Crystal  Symmetry  Theory  Result  experiment
KFeO2 (potassium ferrite)  Pbca  DFT-LDA  mean atomic volume 14.2 Å^3/atom  volume 15.55 Å³/atom (diffraction)
tetragonal barium carbide  I4/mmm  revPBE+D3  lattice constant a 4.371 Å; c-axis length 7.209 Å  a = 4.4, c = 7.04 Å (CaC2 type)
Os  P63/mmc  AM05  mean atomic volume 13.8 Å^3/atom  volume 13.99 Å³/atom (diffraction)
beta1-trinickel silicide  -  HSEsol  magnetic moment 0.03 μB/atom  -